First-principles data

Ni3FeY4 (#139) by DFT (PBEsol) => volume 18.3 Å³ per atom
Ni2Co20FeMn (#38) by r2SCAN meta-GGA (remark: doubtful) => volume 10.8 Å³ per atom
MoTi4 (#87), +0.5% strain applied along the [100] axis by PET-OMat-S (machine-learned potential) => volume 16.9 Å³ per atom
ordered HfTa0.5Nb0.5S4 (#156) by rVV10 => volume 21.3 Å³ per atom
titanium disulfide (#166) by DFT-LDA => volume 19.3 Å³ per atom [experiment: TiS2 (C2/m): volume = 39.12 Å³/atom (diffraction)]
HgS (P63/mmc) by rev-vdW-DF2 => volume 21.7 Å³ per atom [experiment: HgS (F-43m): volume = 25.05 Å³/atom (diffraction)]
magnesium oxide (#156) by DFT (PBEsol) => volume 11.9 Å³ per atom [experiment: MgO (Fm-3m): volume = 9.34 Å³/atom (diffraction)]
Pd2La3Ge4 (#12), +0.5% strain applied along the [010] axis by MACE-MPA-0 (machine-learned potential) => volume 23.8 Å³ per atom
cubic perovskite NiTlF3 (#221), biaxially strained by +2% in the (110) plane by HSE06 hybrid DFT => volume 14.3 Å³ per atom
MnGeF4 (#166) by r²SCAN+rVV10 => volume 12.4 Å³ per atom
CoRhIrV (#47), under 2 GPa pressure by SevenNet-l3i5 (machine-learned potential) => volume 13.0 Å³ per atom
Sn2Ge2Si3 (#160) by PET-OMAD-S (machine-learned potential) => volume 24.6 Å³ per atom
ordered Mg0.5Cd0.5S (#123), under 6 GPa pressure by r2SCAN meta-GGA => volume 18.0 Å³ per atom
Mo2Y2O7 (#227), biaxially strained by +1% in the (001) plane by r2SCAN meta-GGA => volume 12.5 Å³ per atom [experiment: unstrained Mo2Y2O7 (Fd-3m): volume = 12.17 Å³/atom (diffraction)]
Mo4W5Ta (#123), biaxially strained by -1.5% in the (001) plane by PET-OMAD-S (machine-learned potential) => volume 15.5 Å³ per atom
SnPb3Hg2S6 (#156) by r2SCAN meta-GGA => volume 24.3 Å³ per atom
InP3N4 (Cm) by r2SCAN meta-GGA (remark: doubtful: it relaxed to a cell whose proportions differ from the given one's by over 8%) => volume 14.7 Å³ per atom
Al4GaInSb4P2 (#8) by r2SCAN meta-GGA => volume 27.1 Å³ per atom
Ag2Sb2MnSe6 (#12) by r2SCAN meta-GGA => volume 23.9 Å³ per atom
Cu4Au5Pd (#65) by HSEsol => volume 14.5 Å³ per atom
CuY3Se6 (#2), +3% strain applied along the [001] axis by DFT (PBEsol) => volume 24.3 Å³ per atom
LaAgZn2Si (Imm2) by r2SCAN meta-GGA => volume 19.6 Å³ per atom
BAl6P2As5 (#44), biaxially strained by -0.5% in the (001) plane by r2SCAN meta-GGA => volume 20.7 Å³ per atom
ordered LiGaSe1.5Te0.5 (#5) by SevenNet-0 (machine-learned potential) => volume 25.6 Å³ per atom
Al5IrFe4 (#123) by DFT (PBEsol) => volume 11.9 Å³ per atom
VNiCo4S8 (#160), biaxially strained by +3% in the (0001) plane by DFT (PBEsol) => volume 14.6 Å³ per atom
Cd2Zn4S2TeSe3 (Cm) by HSE06 hybrid DFT => volume 24.8 Å³ per atom
Au3Ag4Cu2Sn3 (P3m1) by r²SCAN+D3(BJ) => volume 18.2 Å³ per atom
Cu3Pt (#221), biaxially strained by +1% in the (110) plane by PET-MAD-S 1.6 (machine-learned potential) => volume 12.7 Å³ per atom
La4Co2ZnCd2 (Pm), +1.5% biaxial strain in the (001) plane by MACE-MPA-0 (machine-learned potential) => volume 25.7 Å³ per atom
ZnSe (R3m), +1% biaxial strain in the (0001) plane by DFT (PBEsol) => volume 22.7 Å³ per atom [experiment: unstrained ZnSe (F-43m): volume = 22.55 Å³/atom (diffraction)]
chlorine azide (#36), under 4 GPa pressure by DFT-LDA => volume 12.7 Å³ per atom